RuCoSi4 in P4/mmm by r2SCAN+rVV10 -> mean density of states in a window of roughly ±0.2 eV centred on EF 0.366 states/eV per atom
HfNbSe₄, two-dimensional (2D) nanosheet by r2SCAN meta-GGA (remark: doubtful) -> mean density of states in a window of roughly ±0.2 eV centred on EF 0.382 states/eV per atom
IrCo₂Ni in P6̄m2, at the lattice parameters of FeCo₂Ni by r2SCAN meta-GGA -> mean density of states in a window of roughly ±0.2 eV centred on EF 0.830 states/eV per atom, Fermi-surface average of vF 3.643 10⁵ m/s, spin polarization near the Fermi level -46.69 %, largest atomic spin magnetic moment 1.898 μB
ZrPtSe₄ in P3̄m1 by DFT-LDA -> mean density of states in a window of roughly ±0.2 eV centred on EF 0.172 states/eV per atom
Li₂Bi in Fd3̄m by DFT (PBEsol) -> mean density of states in a window of roughly ±0.2 eV centred on EF 0.525 states/eV per atom
Heusler LiPd₂Ge by DFT-LDA -> mean density of states in a window of roughly ±0.2 eV centred on EF 0.435 states/eV per atom, Fermi-surface average of vF 7.279 10⁵ m/s
PtNiAl₃ in P3m1, ε_biax = -1.5% in the (112̄0) plane by r2SCAN meta-GGA -> mean density of states in a window of roughly ±0.2 eV centred on EF 0.192 states/eV per atom, elastic strain energy 6.766 meV/atom, avg. in-plane stress (+ = tension) -5.005 GPa
CoNiGeSi in Pmmm, at 6 GPa by DFT (PBE) -> mean density of states in a window of roughly ±0.2 eV centred on EF 0.563 states/eV per atom, Fermi-surface average of vF 4.686 10⁵ m/s
MnCoPt in P3m1 by DFT (PBE) -> mean density of states in a window of roughly ±0.2 eV centred on EF 1.215 states/eV per atom, Fermi-surface average of vF 2.716 10⁵ m/s, spin polarization near the Fermi level -23.57 %, largest atomic spin magnetic moment 3.313 μB
ordered Cd₀.₅Zn₀.₅O in P4/mmm, at 1 GPa by rev-vdW-DF2 -> mean density of states in a window of roughly ±0.2 eV centred on EF 0.084 states/eV per atom
Ge₃C in Cm by r2SCAN+rVV10 -> mean density of states in a window of roughly ±0.2 eV centred on EF 0.083 states/eV per atom
Pb₂NbSnO₆ in P4mm by DFT (PBEsol) -> mean density of states in a window of roughly ±0.2 eV centred on EF 0.139 states/eV per atom
CrZrCN in P4/mmm, at the lattice parameters of VZrCN by DFT-LDA -> mean density of states in a window of roughly ±0.2 eV centred on EF 0.658 states/eV per atom, Fermi-surface average of vF 3.310 10⁵ m/s, spin polarization near the Fermi level 54.41 %, largest atomic spin magnetic moment 2.139 μB
arsenic (As) in Pm3̄m by DFT (PBE) -> mean density of states in a window of roughly ±0.2 eV centred on EF 0.420 states/eV per atom, Fermi-surface average of vF 16.33 10⁵ m/s
BaPd₂P₂ in I4/mmm, relaxed from C2/m by PW91 (remark: doubtful) -> mean density of states in a window of roughly ±0.2 eV centred on EF 0.422 states/eV per atom
L10 AuCu in P4/mmm, +0.5% biaxial strain in the (001) plane by DFT (PBEsol) -> mean density of states in a window of roughly ±0.2 eV centred on EF 0.296 states/eV per atom, avg. in-plane stress (+ = tension) 0.767 GPa
PtInGa in F4̄3m by r2SCAN meta-GGA -> mean density of states in a window of roughly ±0.2 eV centred on EF 0.366 states/eV per atom, Fermi-surface average of vF 11.34 10⁵ m/s
HfZr₂Nb₂N₅ in R3m, ε_biax = +1.6% in the (0001) plane by r2SCAN meta-GGA -> mean density of states in a window of roughly ±0.2 eV centred on EF 0.344 states/eV per atom, avg. in-plane stress (+ = tension) 6.088 GPa
Ga₂S₂Se in P3̄m1, at 2 GPa by PBE+D3(BJ) -> mean density of states in a window of roughly ±0.2 eV centred on EF 0.410 states/eV per atom
Ag₃Sn₄ in Amm2, at the lattice parameters of Ag₃In₄ by r2SCAN meta-GGA -> mean density of states in a window of roughly ±0.2 eV centred on EF 0.408 states/eV per atom
hcp lithium metal in P6₃/mmc, (112̄0) biaxial strain, ε∥ = +3.6%, ε⊥ = 0 by optB88-vdW -> mean density of states in a window of roughly ±0.2 eV centred on EF 0.495 states/eV per atom, Fermi-surface average of vF 8.045 10⁵ m/s, elastic strain energy 5.278 meV/atom, avg. in-plane stress (+ = tension) 1.105 GPa
Sr₂TiNbO₆ in P4/mmm, (001) biaxial strain, ε∥ = +3%, ε⊥ = 0 by DFT (PBEsol) -> mean density of states in a window of roughly ±0.2 eV centred on EF 0.228 states/eV per atom, elastic strain energy 28.82 meV/atom, avg. in-plane stress (+ = tension) 11.38 GPa
Ba₂CdTeS₆ in I4/m, at 3 GPa by DFT (PBEsol) -> mean density of states in a window of roughly ±0.2 eV centred on EF 0.196 states/eV per atom
ZrSnSe₄ in C2/m, +1% uniaxial deformation along [001] by PBE+D3(BJ) (remark: doubtful) -> mean density of states in a window of roughly ±0.2 eV centred on EF 0.251 states/eV per atom
Zr₂V₃C₂N₃ in I4mm, at the lattice parameters of Zr₂Nb₃C₂N₃ by DFT (PBE) -> mean density of states in a window of roughly ±0.2 eV centred on EF 0.790 states/eV per atom, spin polarization near the Fermi level 32.65 %
B1 yttrium arsenide by DFT (PBEsol) -> mean density of states in a window of roughly ±0.2 eV centred on EF 0.117 states/eV per atom
PbSi₄C₃Ge₂ in R3m by TPSS -> mean density of states in a window of roughly ±0.2 eV centred on EF 0.166 states/eV per atom
HfNb2TiSi4 in Pmmm, at 10 GPa by r2SCAN meta-GGA -> mean density of states in a window of roughly ±0.2 eV centred on EF 0.448 states/eV per atom
ZrMoN₂ in R3̄m, at 20 GPa by r2SCAN meta-GGA -> mean density of states in a window of roughly ±0.2 eV centred on EF 0.464 states/eV per atom, Fermi-surface average of vF 5.277 10⁵ m/s
TiAlB₄ in Pmmm, at the lattice parameters of ZrAlB₄ by DFT (PBE) -> mean density of states in a window of roughly ±0.2 eV centred on EF 0.188 states/eV per atom
Heusler Ru₂FeSn by DFT-LDA -> mean density of states in a window of roughly ±0.2 eV centred on EF 0.830 states/eV per atom, Fermi-surface average of vF 3.006 10⁵ m/s, spin polarization near the Fermi level 39.37 %, largest atomic spin magnetic moment 2.851 μB [observed: ordered moment = 3.16 μB (for Fe, at 15 K, by neutron diffraction, on a powder)]
Au6InSn in P4/mmm by LAK -> mean density of states in a window of roughly ±0.2 eV centred on EF 0.333 states/eV per atom